Task: estimate the r²SCAN0 result for ordered GeSe₀.₅Te₀.₅ (R-3m).
Answer: theoretical smallest direct gap 0.946 eV

Q: What does r²SCAN+D3(BJ) give for Te (R-3) (under 1 GPa pressure)?
A: The theoretical smallest direct gap is 0.919 eV.
When Te (P3121) at ambient pressure is measured, the band gap is 0.33 eV.

Task: estimate the HISS+SOC result for InTaSe₄ (P2/c) (remark: doubtful).
Answer: theoretical smallest direct gap 0.673 eV

Task: estimate the RS-DDH result for NaLiS (P4₂/mmc).
Answer: theoretical smallest direct gap 4.946 eV

Task: estimate the DFT-HSE06 result for B₂PSb (R3m).
Answer: theoretical smallest direct gap 1.766 eV

Task: estimate the HSE06+D3(BJ) result for Ga₄TeSeS₂ (Cm) ((100)-plane biaxial strain: +1%).
Answer: theoretical smallest direct gap 1.462 eV, energy difference ΔE with respect to the unstrained lattice 1.798 meV per atom and average of the two in-plane principal stresses (tension taken as positive) 1.184 GPa

Task: estimate the r²SCAN+rVV10 result for Ti₂Pt₂GaSb (I-42d).
Answer: theoretical smallest direct gap 0.927 eV

Q: What does HSEsol give for CuAuCdGeS3Te (P1) (at 4 GPa)?
A: The theoretical smallest direct gap is 1.103 eV.

Q: What does rVV10 give for TiF₂ (R3m)?
A: The theoretical smallest direct gap is 1.313 eV.

Task: estimate the r²SCAN+SOC result for Ti₂Ru₃Bi₂ (R3m) (at the lattice parameters of Ti₂Ru₃Sb₂).
Answer: theoretical smallest direct gap 0.734 eV

Q: What does SCAN+rVV10 give for rhombohedral Bi₂Te₃ (+3% [11-20] uniaxial strain) (remark: doubtful: the gap is so narrow that the bands may be crossed or inverted)?
A: The theoretical smallest direct gap is 0.130 eV.
Experimentally, unstrained Bi2Te3 (R-3m) has a smallest direct gap of 0.18 eV.

Task: estimate the DD-r²SCANH result for Pb4Cd2S3Se3 (C2/m).
Answer: theoretical smallest direct gap 1.255 eV

Task: estimate the r²SCANh result for InGaAl₂P₄ (P-4m2).
Answer: theoretical smallest direct gap 2.454 eV

Task: estimate the DSH result for ordered Si₀.₅Sn₀.₅ (P6₃mc) ((0001)-plane biaxial strain: -1%).
Answer: theoretical smallest direct gap 1.076 eV

Task: estimate the mBJ result for ZnCd4S2Se3 (Imm2).
Answer: theoretical smallest direct gap 2.169 eV

Task: estimate the HSE06+D3 result for solid hydrogen peroxide (HO) (P41212) (at 4 GPa).
Answer: theoretical smallest direct gap 7.392 eV

Q: What does B3PW91 give for SrMg₂AsBi (P3m1) (at the lattice parameters of CaMg₂AsBi)?
A: The theoretical smallest direct gap is 1.785 eV.

Task: estimate the r²SCANh result for Cd₃ZnS₂Te₂ (P3m1).
Answer: theoretical smallest direct gap 1.053 eV

Q: What does DFT-HSE06 give for antiperovskite Ca₃SnO ([111] axis strained by -4.5%, remaining dimensions unchanged)?
A: The theoretical smallest direct gap is 0.317 eV, the energy difference ΔE with respect to the unstrained lattice is 20.51 meV per atom and the uniaxial stress (tension positive) is -6.804 GPa.

Q: What does DD-RSH-CAM give for SrY₂O₄ (Fd-3m) (at the lattice parameters of SrIn₂O₄)?
A: The theoretical smallest direct gap is 7.564 eV.
In experiments on unstrained SrY2O4 (Pnma), the band gap is 6.1 eV (vacuum-ultraviolet reflectance).

Q: What does DSH give for α-As₂Se₃?
A: The theoretical smallest direct gap is 2.434 eV.
In the lab, As2Se3 (phase not stated) shows a smallest direct gap of 2.0 eV (single crystal, 300 K, optical absorption).

Task: estimate the DFT-PBEsol result for Pb3ZnTe4 (C2/m) (on the lattice of Pb3CdTe4) (remark: doubtful: the gap is so narrow that the bands may be crossed or inverted).
Answer: theoretical smallest direct gap 0.716 eV

Task: estimate the B1WC result for kesterite Cu₂ZnGeSe₄.
Answer: theoretical smallest direct gap 1.102 eV
As measured, it has a band gap of 1.38 eV (powder, diffuse reflectance).

Task: estimate the DFT-HSE06 result for Si₂SeS₂ (Cc).
Answer: theoretical smallest direct gap 2.904 eV